AlI3 [P21/c]; revPBE (remark: it relaxed far from the starting structure); volume per atom 87.5 Å³/atom; vs expt.: volume = 41.17 Å³/atom (diffraction)
CeAl2 (cerium dialuminide) [Fd-3m, no. 227]; MS2; volume per atom 20.8 Å³/atom; vs expt.: volume = 21.74 Å³/atom (diffraction)
monoclinic zinc diarsenide; GGA-PBEsol; length of lattice vector a 9.223 Å; unit cell dimension b 7.654 Å; cell parameter along the c axis 7.989 Å; ∠(a, c) 102.53 degrees; vs expt.: a = 9.287, b = 7.691, c = 8.01 Å (X-ray diffraction, on the paper's own axes)
VAg2I3O11 [Pbca, no. 61], on the r2SCAN+rVV10 structure; PBE0; computed E_g^dir 2.86 eV
In3Pd2 [P-3m1, no. 164]; rVV10; volume per atom 21.2 Å³/atom
SnGa2GeS6 [Fdd2, no. 43]; HSE; computed E_g^dir 2.08 eV
chalcopyrite silver thioaluminate [I-42d, no. 122]; GGA-PBEsol; formation enthalpy -0.76 eV atom⁻¹
B20 AlPt; r2SCANh; length of lattice vector a 4.866 Å; vs expt.: a = 4.855 Å (B20)
perovskite potassium trifluoromagnesate; SCAN; second-order elastic constant C33 163 GPa; second-order elastic constant C44 52.0 GPa; second-order elastic constant C66 52.0 GPa; vs expt.: C44 = 49.83 GPa
omeiite (OsAs2) [Pnnm, no. 58]; HSE06+D3; volume per atom 16.2 Å³/atom; vs expt.: volume = 16.82 Å³/atom (diffraction)
FeLa4Sb2Se10 [Pbcm, no. 57]; r²SCAN; length of lattice vector a 15.702 Å; unit cell dimension b 7.995 Å; cell parameter along the c axis 13.938 Å; vs expt.: a = 15.596, b = 7.869, c = 13.96 Å (293 K, diffraction, on the paper's own axes)
ThOS (thorium oxide sulfide) [P4/nmm, no. 129]; GGA-PBE; length of lattice vector a 3.978 Å; cell parameter along the c axis 6.787 Å; vs expt.: a = 3.95, c = 6.74 Å
Ga2Au [Fm-3m, no. 225]; r2SCANh; modulus of elasticity in shear (isotropic) 19.6 GPa; polycrystalline Young's modulus E 54.7 GPa; isotropic Poisson's ratio 0.398; second-order elastic constant C11 104 GPa; second-order elastic constant C12 81.4 GPa; second-order elastic constant C13 81.4 GPa
beta-plumbous fluoride; PBE0; modulus of elasticity in shear (isotropic) 25.1 GPa; polycrystalline Young's modulus E 67.4 GPa; isotropic Poisson's ratio 0.344; second-order elastic constant C11 110 GPa; second-order elastic constant C12 52.9 GPa; second-order elastic constant C13 52.9 GPa; vs expt.: shear modulus = 22.7 GPa (β), Young's modulus = 60.6 GPa (β), Poisson's ratio = 0.33 (β), C11 = 88.8 GPa (cubic, single crystal, 300 K), C12 = 46 GPa (cubic)
antifluorite dimagnesium plumbide, on the r2SCAN structure; G₀W₀@r2SCAN; computed E_g^dir 0.72 eV
K4GeP4S12 [C2/c, no. 15]; BLYP (remark: it relaxed far from the starting structure); formation enthalpy -0.69 eV atom⁻¹